AgTlTe (Pnma, no. 62) | PBEsol | calculated minimum direct band gap 0.631 eV
SnPSe (Immm) | HSE06 | calculated band gap 0.62 eV
chalcopyrite CuInSe2 (I-42d) | r2SCAN | average volume per atom 24.6 Å^3/atom; vs lab value: volume 24.24 Å³/atom (diffraction)
ScZr2MgN (P4/mmm), +2.4% biaxial strain in the (001) plane | LDA | average volume per atom 18.1 Å^3/atom
KTaN2 (I-42d, no. 122) | PET-MAD-S 1.6 (machine-learned potential) | Voigt–Reuss–Hill shear modulus 21.74 GPa | E_Hill 57.42 GPa | stiffness matrix element C11 105.7 GPa | stiffness matrix element C12 26.21 GPa | stiffness matrix element C13 38.53 GPa | stiffness matrix element C33 67.35 GPa
Mo3SSe2Te3 (P3m1, no. 156) | r2SCAN+rVV10 (remark: without LO-TO splitting) | highest Γ-point phonon frequency 362 cm^-1
ZrAu2Ga (Fm-3m) | HISS+SOC | average volume per atom 17.9 Å^3/atom
Ba6SeSTe4 (C2/m, no. 12) | r2SCAN | frequency of the lowest Γ-point optical mode (negative values denote imaginary frequencies) 46.02 cm^-1 | ⟨ε∞⟩ 5.129 | directionally averaged long-wavelength refractive index 2.265
SrBiF5 (C2/c, no. 15) | PBEsol | formation energy -3.08 eV atom⁻¹
InAl3P3Sb (P3m1, no. 156) | r2SCAN | calculated band gap 0.78 eV
Cu2InGaSe4 (I-42m) | r2SCAN (remark: doubtful) | basal-plane (⊥ c) lattice thermal conductivity at T = 300 K 6.954 W m⁻¹ K⁻¹
V5RhSi2 (P-4m2, no. 115), at the lattice parameters of V5RhGa2 | r2SCAN | basal-plane resistivity due to electron-phonon scattering at 300 K 58.70 micro-ohm cm | 300 K lattice-scattering resistivity along c 51.92 micro-ohm cm | electron-phonon coupling constant λ 0.680 | electron mean free path λ (300 K) 2.238 nm
Ta5V (P2/m, no. 10) | AM05 | calculated band gap 0.00 eV
Cd2Zn2STe3 (Pmm2, no. 25) | r2SCAN | average volume per atom 29.2 Å^3/atom
TaNb3P4O4 (Cm, no. 8) | r2SCAN | formation energy -1.32 eV atom⁻¹
HfIrCu2 (P4/mmm, no. 123) | rSCAN | near-Fermi-level density of states (DOS, window half-width ≈ 0.2 eV) 0.710 states/eV per atom | average electron speed at the Fermi level 3.647 10⁵ m/s